Calculated properties

Q: What does r2SCAN0 give for Hg3SSe2 (I-4m2) (remark: doubtful: the run may have ended in a false, metastable or unconverged electronic or spin state)?
A: The calculated band gap is 0.24 eV.

Q: What does HSE06+D3(BJ) give for HfZr3SSe7 (P3m1)?
A: The calculated band gap is 0.67 eV.

Q: What does HISS give for RaSrSeTe (R3m)?
A: The calculated band gap is 2.82 eV.

Q: What does HSE12s+SOC give for Ta2Se (P4/nmm)?
A: The calculated band gap is 0.00 eV.
In the lab, it shows a band gap of 0 eV (a metal, no gap).

Q: What does hybrid DFT (HSE06) give for HfNbTi2C4 (Pmm2)?
A: The calculated band gap is 0.00 eV.

Q: What does hybrid DFT (HSE06) give for Ag2AuTlTiS4 (P-42m)?
A: The calculated band gap is 2.14 eV.

Q: What does hybrid DFT (HSE06) give for LiSnNO (R3m)?
A: The calculated band gap is 2.24 eV.

Q: What does DFT (r2SCAN) give for Cs4Ca2Te3S (Cm) (+3% shear strain between [001] and [010])?
A: The calculated band gap is 2.74 eV.